Q: What does r2SCAN+D3(BJ) give for a neutral Ta-on-As antisite (Ta_As) (8-fold site) in monoclinic TaAs2 (No. 12) (36-atom cell, Ta-rich)?
A: The formation enthalpy is 2.53 eV.

Q: What does PET-OMAD-S (machine-learned potential) give for tetragonal Pt4In (No. 87)?
A: The wavenumber of the lowest-lying optical phonon at the Brillouin zone centre (negative if imaginary) is 85.13 cm⁻¹.

Task: estimate the PET-MAD-S 1.6 (machine-learned potential) result for SnPb4HgSe6 (C2).
Answer: max. Γ phonon freq. (computed cell) 145.5 cm⁻¹

Q: What does optB88-vdW give for tetragonal Ba2Y2Ge2O (No. 139) (remark: doubtful: it includes the strain energy of another functional's geometry)?
A: The ΔEf is -1.61 eV atom⁻¹.

Task: estimate the optB88-vdW result for Ni on the Pt site (Ni_Pt) (next to 10 Pt and 2 Sc) in cubic ScPt7 (No. 225) (1 in 28).
Answer: electronic DOS in a window of about ±0.4 eV centered on the Fermi energy 0.977 states/eV per atom

Q: What does GGA-PBEsol give for orthorhombic Mg2In5Bi (No. 55)?
A: The electronic DOS in a window of about ±0.4 eV centered on the Fermi energy is 0.447 states/eV per atom.

Task: estimate the optPBE-vdW result for Br substituting for Se in RbPt2Se3 (R-3m) (1 in 12) (remark: doubtful: it includes the strain energy of another functional's geometry).
Answer: substitution energy 0.42 eV

Q: What does SCAN+rVV10 give for the orthorhombic YbPtGe (010) surface (No. 62) (8.7 Å film) (remark: 4f levels left out)?
A: The calculated electronic band gap is 0.00 eV.
Experiment gives bulk YbPtGe (Pnma) a band gap of 0 eV (a metal, no gap).